Calculated properties

[B3LYP] GaAl4N5 (R3m), neutral Al-on-Ga antisite, 40-atom cell: calculated maximum gap around the Fermi energy = 4.960 eV, calculated HOMO-LUMO gap = 4.960 eV
[HSE06@PBE] FeSi-type RuSi: calculated maximum gap around the Fermi energy = 0.785 eV, calculated HOMO-LUMO gap = 0.785 eV [expt.: band gap 0.31 eV (activated resistivity)]
[PBE0@PBE] Hf2ZrMoO8 (hafnium zirconium molybdenum oxide) (Amm2, no. 38) (remark: doubtful): calculated maximum gap around the Fermi energy = 3.616 eV
[AM05] ordered YTa0.5Nb0.5O4 (C2, no. 5), calcium dopant on an yttrium site (site 1 of 2), 1 of 4 replaced: calculated maximum gap around the Fermi energy = 3.728 eV, calculated HOMO-LUMO gap = 0.000 eV
[DFT-LDA] chalcopyrite AgGaTe2, aluminum dopant on a gallium site, 1 of 8 replaced: calculated maximum gap around the Fermi energy = 0.241 eV, calculated HOMO-LUMO gap = 0.241 eV [expt.: undoped AgGaTe2 (chalcopyrite, I-42d): band gap 1.32 eV (direct)]
[PBE0@PBE] gamma-Ge3N4 (Fd-3m), neutral Ge vacancy (4-fold site), 28-atom cell (remark: doubtful): calculated maximum gap around the Fermi energy = 1.782 eV
[GGA-PBEsol] ordered InGa0.5Al0.5S3 (R3, no. 146), neutral sulfur vacancy (site 2 of 2), calculated in a cell of 30 atoms (remark: doubtful): calculated maximum gap around the Fermi energy = 0.768 eV, calculated HOMO-LUMO gap = 0.768 eV
[HSE] Si2GeSn (R3m): calculated maximum gap around the Fermi energy = 0.625 eV, calculated HOMO-LUMO gap = 0.625 eV
[HSE] α-LiH2N (I-4, no. 82), neutral lithium vacancy (4-fold site), calculated in a cell of 32 atoms: calculated maximum gap around the Fermi energy = 3.962 eV, calculated HOMO-LUMO gap = 0.000 eV, total magnetization of the cell = 1 μ_B, maximum spin magnetic moment on a single atom = 0.176 μ_B
[r2SCANh] LaScTa2O8 (lanthanum scandium tantalum oxide) (Cm, no. 8), neutral native oxygen interstitial, calculated in a cell of 24 atoms: calculated maximum gap around the Fermi energy = 4.523 eV, calculated HOMO-LUMO gap = 4.523 eV
[PBE+D3] HAlO2 (Pa-3), F substituting for O, 1 in 16: calculated maximum gap around the Fermi energy = 4.051 eV, calculated HOMO-LUMO gap = 0.000 eV
[HSE06@PBE] ordered BiSbS1.5Te1.5 (Cm, no. 8), neutral sulfur vacancy (site 3 of 3), calculated in a cell of 30 atoms: calculated maximum gap around the Fermi energy = 0.458 eV, calculated HOMO-LUMO gap = 0.458 eV
[rev-vdW-DF2] MnPS3 (C2/m), neutral Mn vacancy, 30-atom cell: calculated maximum gap around the Fermi energy = 0.371 eV, calculated HOMO-LUMO gap = 0.000 eV [expt.: undoped MnPS3 (monoclinic, C2/m): band gap 3.0 eV]
[GGA-PBEsol] Pb3ZrTi2O9 (lead zirconium titanium oxide) (Cmm2, no. 35), aluminum dopant on a titanium site, 1 of 4 replaced: calculated maximum gap around the Fermi energy = 2.227 eV, calculated HOMO-LUMO gap = 0.000 eV
[HSE] LiOH (P4/nmm), Mn substituting for Li, under -1% of biaxial strain in the (001) plane, 1 in 8 (remark: doubtful: the moment doesn't fit the electron count, so bands are partly filled on this k-mesh): calculated maximum gap around the Fermi energy = 2.050 eV, calculated HOMO-LUMO gap = 0.000 eV, total magnetization of the cell = 4.25 μ_B, maximum spin magnetic moment on a single atom = 4.097 μ_B
[GGA-PBEsol] 2H-SnS2 (P-3m1), Hf substituting for Sn, 1 in 9: calculated maximum gap around the Fermi energy = 0.834 eV, calculated HOMO-LUMO gap = 0.834 eV [expt.: undoped SnS2 (berndtite, P-3m1): band gap 2.1 eV]
[GGA-PBE] perovskite KMgF3 (Pm-3m): calculated maximum gap around the Fermi energy = 6.968 eV, calculated HOMO-LUMO gap = 6.968 eV
[PBE+D3(BJ)] ZnAl2Se2Te2 (C2), Si substituting for Al (site 1 of 2), 10% Si (remark: doubtful: the moment doesn't fit the electron count, so bands are partly filled on this k-mesh): calculated maximum gap around the Fermi energy = 0.909 eV, calculated HOMO-LUMO gap = 0.000 eV
[DFT-LDA] GeSb2SeTe3, As substituting for Te (next to 3 Sb) in a sheet, 1 in 12: calculated maximum gap around the Fermi energy = 0.403 eV, calculated HOMO-LUMO gap = 0.000 eV
[TASK] InAlO3 (indium aluminum oxide) (R32, no. 155), tin dopant on an indium site, doped with 25% tin (remark: doubtful: the moment doesn't fit the electron count, so bands are partly filled on this k-mesh): calculated maximum gap around the Fermi energy = 2.983 eV, calculated HOMO-LUMO gap = 0.000 eV
[HSE] clausthalite (PbSe): calculated maximum gap around the Fermi energy = 0.864 eV, calculated HOMO-LUMO gap = 0.864 eV [expt.: band gap 0.28 eV (direct)]
[HSE06@PBE] ordered Mg0.4Cd0.2Zn0.4O (R3m, no. 160), neutral cadmium-on-magnesium antisite (site 2 of 2), calculated in a cell of 30 atoms: calculated maximum gap around the Fermi energy = 2.003 eV, calculated HOMO-LUMO gap = 2.003 eV
[DFT-LDA] 2H-WTe2 (P63/mmc, no. 194), neutral tellurium vacancy, calculated in a cell of 24 atoms: calculated maximum gap around the Fermi energy = 0.236 eV, calculated HOMO-LUMO gap = 0.236 eV [expt.: WTe2 (1T', 6-layer polytype): band gap 0.06 eV (quantum spin Hall monolayer on bilayer graphene/6H-SiC, scanning tunneling spectroscopy)]
[PBE0@PBE] ordered W0.5Mo0.5S2 (R3m, no. 160): calculated maximum gap around the Fermi energy = 1.979 eV, calculated HOMO-LUMO gap = 1.979 eV [expt.: W0.5Mo0.5S2 (R3m): band gap 2.2 eV (nanostructure, 1 layer, 295 K, scanning tunnelling spectroscopy)]